DFT results

Compound	Space group	Case	Theory	Remark	Result	experiment
WHf₃S₈	P6̄m2, hexagonal	-	HSE06+D3(BJ)	without LO-TO splitting	highest zone-center phonon frequency 427 cm-1	-
Y₄NO₃	Pm3̄m, cubic	-	OFR2	-	formation energy -2.7 eV/atom	-
WAg₅	R32, rhombohedral	-	EAM (force field)	-	lowest optical phonon at the zone centre (negative if imaginary) 68.55 cm⁻¹	-
ScGa3Al2	P-3m1	-	MACE-MPA-0 (machine-learned potential)	doubtful: it relaxed to a cell whose proportions differ from the given one's by over 8%; without LO-TO splitting	highest zone-center phonon frequency 226 cm-1	-
Cu₂ScAlSe₄	I4̄2m, tetragonal	-	GGA-PBEsol	-	computed band gap 1.2 eV	-
Li₂AuSi	F4̄3m, cubic	-	GGA-PBEsol	-	density of states within about 0.2 eV of the Fermi level 0.251 states/eV per atom; mean Fermi velocity 9.806 10⁵ m/s; Drude plasma energy (mean over directions) 6.988 eV; resistivity times mean free path, ρλ (mean over directions) 10.32 10⁻¹⁶ Ω m²	-
AcSCl	F4̄3m, cubic	ε_biax = +1% in the (111) plane	HSE12	-	lowest optical phonon at the zone centre (negative if imaginary) 147.4 cm⁻¹	-
ZrNb₂Mo₃	P4/mmm, tetragonal	-	PET-OMAD-S (machine-learned potential)	without LO-TO splitting	highest zone-center phonon frequency 237 cm-1	-
ZrRu₂Si	Fm3̄m, cubic	-	GGA-PBEsol	without LO-TO splitting	highest zone-center phonon frequency 260 cm-1	-
SrNi₃	R3̄m, rhombohedral	-	LDA	-	density of states within about 0.2 eV of the Fermi level 0.976 states/eV per atom; mean Fermi velocity 2.745 10⁵ m/s	-
YCa₂SbO₆	R3, rhombohedral	-	GGA-PBEsol	-	volume 13 Å³/atom	-
Nb₂Tl	I4/mmm, tetragonal	-	SevenNet-0 (machine-learned potential)	-	formation energy 0.3 eV/atom	-
YPdCdGe₂	I4̄m2, tetragonal	-	MACE-MPA-0 (machine-learned potential)	-	bulk modulus 90 GPa	-
In₃AlAsP₃	Pmm2, orthorhombic	-	r2SCAN0+SOC	-	computed band gap 2.7 eV	-
Hf₃CN₂	Immm, orthorhombic	-	r²SCAN	-	density 13.39 g/cm³; mean distance to the nearest neighbour 2.270 Å; lattice constant a 3.230 Å; lattice constant b 4.556 Å; lattice constant c 9.704 Å; mean distance from the Hf site to its 6 nearest neighbours 2.283 Å	-
Be₃CdZn₂Te₆	P3m1, trigonal	-	PBE0	-	computed band gap 2.8 eV	-
HfTiIr4Zn2	P4/mmm	-	r2SCAN+SOC	doubtful: it includes the strain energy of another functional's geometry	formation energy -0.8 eV/atom	-
Ag₃PS₂Te₂	C2, monoclinic	-	MACE-MPA-0 (machine-learned potential)	doubtful: it relaxed to a cell whose proportions differ from the given one's by over 8%	lowest optical phonon at the zone centre (negative if imaginary) 33.86 cm⁻¹	-
hexagonal gallium(II) sulfide	-	[0001] axis strained by +2.25%, remaining dimensions unchanged	HSE06+D3(BJ)	-	computed band gap 2.6 eV	unstrained GaS (beta polytype, hexagonal, P63/mmc): band gap 2.59 eV (77 K)
CaBi	P63/mmc	+1.6% biaxial strain in the (0001) plane	HSE	-	mean in-plane stress, positive in tension 1.345 GPa	-
KSrRhH6	F-43m	+1% biaxial strain in the (110) plane	r²SCAN	-	lowest optical phonon at the zone centre (negative if imaginary) 115.6 cm⁻¹; mean electronic relative permittivity 3.372; long-wavelength refractive index (mean over directions) 1.836	-
LiAg5In2Al4Se12	I-4	-	MACE-MPA-0 (machine-learned potential)	-	volume 26 Å³/atom	-
Cs₂Rb₂NaLi₃S₄	Fmm2, orthorhombic	-	r²SCAN	without LO-TO splitting	highest zone-center phonon frequency 357 cm-1	-
Ba₂SrS₃	P3̄m1, trigonal	-	r²SCAN	-	density 4.062 g/cm³; mean distance to the nearest neighbour 3.131 Å; lattice constant a 4.449 Å; lattice constant c 10.93 Å; mean distance from the S site to its 6 nearest neighbours 3.150 Å	-
Mg2HgZn2Te5	R3m	-	AM05	-	volume 31 Å³/atom	-
Sc₃Co₂Zn	P4/mmm, tetragonal	-	r²SCAN	doubtful	volume 17 Å³/atom	-
SrAg2In	F-43m	-	vdW-DF3-opt2	without LO-TO splitting	highest zone-center phonon frequency 154 cm-1	-
alpha-SnS	Pnma	-3.6% biaxial strain in the (010) plane	GGA-PBEsol	doubtful: it relaxed to a cell whose proportions differ from the given one's by over 8%	computed band gap 0.5 eV	unstrained SnS (Pnma): band gap 1.1 eV
YZrO₂	P4/mmm, tetragonal	-	MACE-MPA-0 (machine-learned potential)	-	lowest optical phonon at the zone centre (negative if imaginary) -66.73 cm⁻¹	-
Hf₆Sc₂In	Immm, orthorhombic	-	GGA-PBEsol	-	bulk modulus 97 GPa	-
Ag2CuSbS4	I-42m	-	GGA-PBEsol	-	elastic constant C33 91.59 GPa; elastic constant C44 25.89 GPa; Poisson's ratio (Hill average) 0.377; longitudinal speed of sound in a polycrystal 4.276 km/s; transverse speed of sound in a polycrystal 1.903 km/s; elastic Debye temperature 229.3 K	-
RuSn₂	I4/mcm, tetragonal	-	WC	-	density of states within about 0.2 eV of the Fermi level 0.659 states/eV per atom	-